DFT results

r²SCAN gives YSc5N6 (Pmmm) (-0.8% biaxial strain in the (001) plane) a calculated lowest direct band-gap energy E_dir of 0.321 eV. r²SCAN predicts that monoclinic InScAl₂O₆ (P2₁/c) (under biaxial strain of +1% in the (001) plane) has a calculated lowest direct band-gap energy E_dir of 2.643 eV. HSE06 gives cubic CsPbF3 (Pm-3m) a calculated lowest direct band-gap energy E_dir of 3.998 eV. PBEsol0 gives monoclinic Al₅PAs₂Sb₂ (Cm) (at the lattice parameters of Ga₅PAs₂Sb₂) a calculated lowest direct band-gap energy E_dir of 2.222 eV. HSE06@PBE gives Ba2BiNbO6 (I4/m) a calculated lowest direct band-gap energy E_dir of 3.556 eV. As measured, Ba2BiNbO6 (double perovskite, R-3) has a smallest direct gap of 3.24 eV (film, UV-vis transmission and reflection). HSEsol gives rhombohedral La₂PbSnO₆ (R-3) a calculated lowest direct band-gap energy E_dir of 3.953 eV. B3LYP gives CdHgSSe (P3m1) (-3% biaxial strain in the (0001) plane) a calculated lowest direct band-gap energy E_dir of 0.992 eV. HSE06 gives tetragonal MgScSe₂I (I-4m2) (shear strain of +2.25% between the [001] and [100] directions) a calculated lowest direct band-gap energy E_dir of 2.777 eV.